At the N12 level, monoclinic Sc3HfTa2P6 (space group C2/m, No. 12) shows a formation energy of -1.23 eV/atom.
At the EAM (force field) level, orthorhombic CuAl5 (space group Pmmm, No. 47) (remark: without LO-TO splitting) shows a highest zone-center phonon of 291 cm-1.
According to PBEsol, monoclinic Ca6SeTe3S2 (space group C2, No. 5) has a volume of 27.2 Å³/atom.
At the PET-MAD-S 1.6 (machine-learned potential) level, rhombohedral Ba2AuO2Cl (space group R-3m, No. 166) (remark: without LO-TO splitting) shows a highest zone-center phonon of 607 cm-1.
According to PET-OMat-S (machine-learned potential), rhombohedral Sn2Ge3SiN8 (space group R3m, No. 160) (+1.5% uniaxial strain along [0001], other dimensions held) has an energy relative to the unstrained cell of 2.929 meV/atom and a uniaxial stress, positive in tension of 5.464 GPa.
At the PBEsol level, rhombohedral ordered PbS0.4Se0.6 (space group R3m, No. 160) shows a formation energy of -0.33 eV/atom.
According to r2SCAN, In2BAlAs4 (space group R3m) (remark: without LO-TO splitting) has a highest zone-center phonon of 627 cm-1.
At the r2SCAN level, hexagonal Au2Sb (space group P6_3/mmc, No. 194) shows a resistivity times mean free path, ρλ (along c) of 13.60 10⁻¹⁶ Ω m².
At the r2SCAN level, tetragonal ordered Hf0.5Zr0.5O2 (space group I-4m2, No. 119) (at 2.5 GPa) shows a lowest optical phonon at the zone centre (negative if imaginary) of 132.6 cm⁻¹, a mean lattice thermal conductivity at 300 K of 14.71 W/(m K), a lattice thermal conductivity across the c axis at 300 K of 18.36 W/(m K), a lattice thermal conductivity along the c axis at 300 K of 7.404 W/(m K) and a mean lattice thermal conductivity at 300 K with a single isotope of each element of 14.81 W/(m K).
At the HSE06 level, In4AsPSb2 (space group I-4) (-1% uniaxial strain along [001]) shows a theoretical band gap of 0.48 eV.
According to PBEsol, tetragonal FeAgNi (space group I4mm, No. 107) has an elastic constant C12 of 92.11 GPa, an elastic constant C13 of 141.8 GPa, an elastic constant C33 of 203.7 GPa, an elastic constant C44 of 90.80 GPa, a largest spin moment on one atom of 2.716 μB and a Poisson's ratio (Hill average) of 0.334.
At the HSE06 level, tetragonal TaNb2P3 (space group I4_1md, No. 109) shows a formation energy of -1.16 eV/atom.
At the PET-OMat-S (machine-learned potential) level, orthorhombic V5Fe2Ru (space group Cmmm, No. 65) shows a transverse speed of sound in a polycrystal of 3.458 km/s and an elastic Debye temperature of 493.9 K.
According to HSE06, tetragonal BaAuGe3 (space group I4mm, No. 107) has a lowest optical phonon at the zone centre (negative if imaginary) of 78.84 cm⁻¹.
According to PBEsol, rhombohedral Cd3Zn2S4Te (space group R3m, No. 160) has a volume of 24.2 Å³/atom.
At the r2SCAN level, rhombohedral AuPd2Sn2Sb (space group R-3m, No. 166) shows a Drude plasma energy (mean over directions) of 5.376 eV, a Drude plasma energy (in the basal plane) of 5.093 eV, a Drude plasma energy (along c) of 5.901 eV, a resistivity times mean free path, ρλ (mean over directions) of 14.37 10⁻¹⁶ Ω m², a resistivity times mean free path, ρλ (in the basal plane) of 16.22 10⁻¹⁶ Ω m² and a resistivity times mean free path, ρλ (along c) of 11.70 10⁻¹⁶ Ω m².
According to PBEsol, trigonal Ga2Al2N3As (space group P3m1, No. 156) (at 20 GPa) has a volume of 11.7 Å³/atom.
According to PBEsol, orthorhombic K2AgSb (space group Cmcm, No. 63) has a volume of 33.1 Å³/atom. As measured, K2AgSb (C2221) has a volume of 33.97 Å³/atom (diffraction).
According to r2SCAN, rhombohedral Hg3S2Se (space group R3m, No. 160) has a density of 7.580 g/cm³, a mean distance to the nearest neighbour of 2.584 Å, a lattice constant a of 4.250 Å, a lattice constant c of 31.29 Å and a mean distance from the Hg site to its 4 nearest neighbours of 2.605 Å.
According to HSE06, Zn2HgAsI3 (space group Pm) (+0.8% biaxial strain in the (010) plane) (remark: without LO-TO splitting) has a highest zone-center phonon of 252 cm-1.
At the TPSS level, tetragonal ScRh2NiB (space group P4/mmm, No. 123) shows a theoretical band gap of 0.00 eV.
At the r2SCAN level, monoclinic K2Li2ThS4 (space group C2/m, No. 12) shows a hole mass (harmonic mean over directions) of 3.957 m_e.
According to HSE06, orthorhombic Li2MgCl2Br2 (space group Cmmm, No. 65) (remark: without LO-TO splitting) has a highest zone-center phonon of 347 cm-1.
According to r²SCAN+D3(BJ)-ATM, rhombohedral BaBiAsB2O7 (space group R3, No. 146) has a theoretical band gap of 3.78 eV.